First-principles data

PBE+D3(BJ) predicts that a sheet of 3R-NbSe2 in R3m (3 layers) (remark: doubtful: the k-mesh, or the interpolation on it, may be too coarse) has a D(E) averaged from about 0.2 eV below to about 0.2 eV above EF of 0.866 states/eV per atom.

When bulk LiNbO3 (R3c) is measured, the smallest direct gap is 4.12 eV (optical absorption). HSE06@PBE predicts that the (11-20) face of trigonal LiNbO3 (10.4 Å thick film) has a computed smallest valence-to-conduction band gap at the same k-point of 5.036 eV.

DFT (r2SCAN) gives a sheet of W2MoS6 a conduction band minimum below the vacuum level of 4.2 eV.

DFT (r2SCAN) gives TiSn2SiO8 in P3m1, trigonal an electron band mass of 0.77 m0.

DFT-PBE predicts that substitutional copper in face-centered cubic Co (1-in-27 replacement) has a cell parameter a of 3.520 Å, a ⟨dNN⟩ (dopant site, 12-fold coordination) of 2.514 Å and a relative change in volume per atom of 0.139 %.

DFT (r2SCAN) predicts that ZrV2CN2 in P3m1, trigonal has a D(E) averaged from about 0.4 eV below to about 0.4 eV above EF of 0.633 states/eV per atom.

DFT-PBE gives Pb3SSeTe in Imm2, orthorhombic (remark: without LO-TO splitting) a highest optical phonon frequency at Γ of 167 cm⁻¹.

DFT-PBEsol predicts that the (110) face of HfGeTe4 in Cmc21, orthorhombic (3.8 Å thick film) has a nearest-neighbor distance averaged over all atoms of 2.681 Å, a geometric slab thickness excluding atomic radii of 4.277 Å and a smallest interatomic separation of 2.594 Å.

DFT-PBEsol gives the (110) face of PtAgCu2 intermetallic in Pmm2, orthorhombic (6.6 Å thick film) (remark: doubtful) a D(E) averaged from about 0.2 eV below to about 0.2 eV above EF of 0.383 states/eV per atom.

DFT-PBEsol gives a hafnium atom occupying an yttrium lattice site in rock-salt YSb in Fm-3m, cubic (1-in-16 replacement) a substitution energy of 1.5 eV.

DFT-PBEsol predicts that the (001) face of tungsten germanide (WGe2) in I4/mmm, tetragonal (4.1 Å thick film) has a nearest-neighbor distance averaged over all atoms of 2.651 Å, a geometric slab thickness excluding atomic radii of 2.635 Å and a smallest interatomic separation of 2.635 Å.

DFT (LDA) predicts that an indium atom occupying a tin lattice site in lead tin selenide (Pb2SnSe3) in P-3m1, trigonal (1-in-4 replacement) (remark: doubtful: it includes the strain energy of another functional's geometry) has a substitution energy of 0.2 eV.

SevenNet-l3i5 (machine-learned potential) predicts that the (110) surface of CaC2-I in I4/mmm (10.8 Å film) has a surface energy σ of 0.3 J/m².

DFT-PBE gives the (11-20) surface of CdHgZn2S4 in P3m1 (8.0 Å film) a surface energy σ of 0.2 J/m².

PBE+D3(BJ) predicts that a neutral Sb vacancy (site 3 of 3) in BiSb3SeTe5 in Cm (30-atom cell, from the pure elements) has a formation enthalpy of 2.0 eV.

DFT (LDA) gives an aluminum atom occupying a germanium lattice site (4-fold site) in Ge2SiN4 in R3m, rhombohedral (1-in-8 replacement) (remark: doubtful: the moment doesn't fit the electron count, so bands are partly filled on this k-mesh) a total spin magnetic moment of the cell of 0.809 Bohr magnetons and a maximum site-projected spin moment of 0.081 Bohr magnetons.

DFT-PBE predicts that the (110) surface of FeCo2Pt in Pmmm (4.2 Å film) has a magnetization M of 1.7 μ_B/atom.

DFT-PBE predicts that ScTe2Sb3Se in R3m, rhombohedral (remark: doubtful) has a D(E) averaged from about 0.2 eV below to about 0.2 eV above EF of 0.172 states/eV per atom.

DFT-PBE predicts that the (10-10) face of wurtzite AlP in P63mc, hexagonal (6.7 Å thick film) has an ionisation energy of 5.8 eV.

DFT-PBE gives the (11-20) surface of ZrNb3C4 in R-3m (4.8 Å film) a nearest-neighbor distance averaged over all atoms of 2.183 Å, a geometric slab thickness excluding atomic radii of 3.192 Å and a smallest interatomic separation of 2.117 Å.

DFT-PBE predicts that Sn3Ge4Si2C in Cm, monoclinic has a mean Si–neighbor distance (4 nearest neighbors) of 2.549 Å and a mean C–neighbor distance (4 nearest neighbors) of 2.201 Å.

TPSS gives a sulfur atom occupying a nitrogen lattice site in Hf3ZrC2N2 in I4/mmm, tetragonal (1-in-8 replacement) (remark: doubtful: it includes the strain energy of another functional's geometry) a substitution energy of 2.1 eV.

DFT-PBE gives an arsenic atom occupying a selenium lattice site (6-fold site) in a sheet of Sb4SSe2Te3 (1-in-4 replacement) (remark: doubtful) a work function φ of 5.1 eV.

DFT-PBE predicts that a tantalum atom occupying a niobium lattice site in a sheet of niobium tungsten sulfide (NbWS4) (1-in-6 replacement) has a work function φ of 5.9 eV.